DFT results

Compound & Space group & System & Theory & Remark & Theoretical bandgap energy [eV] & lab value \\
\hline
Cu$_3$TaS$_3$Te & R3m, no. 160 & - & HSE06 & - & 2.52 & - \\
GaInO$_3$ & R3m, no. 160 & - & LDA & - & 0.41 & GaInO3 (β-Ga2O3 type, C2/m): band gap 3.3 eV (approximate) \\
HfWCN & P3m1, no. 156 & - & HSE06 & - & 0.00 & - \\
BaCo$_2$As$_2$ & I4/mmm, no. 139 & - & PBEsol & - & 0.00 & band gap 0 eV (a metal, no gap) \\
ErSH & P$\bar{6}$m2, no. 187 & - & HSE06 & doubtful & 1.81 & - \\
ScAuV$_2$O$_7$ & C2, no. 5 & - & HSE06 & - & 3.10 & - \\
HfGeSi$_2$O$_8$ & P3, no. 143 & -0.8% biaxial strain parallel to (0001) & HSE06@PBE & - & 6.44 & - \\
Hf$_2$SnS$_4$Se$_2$ & P3m1, no. 156 & - & LDA & - & 0.28 & - \\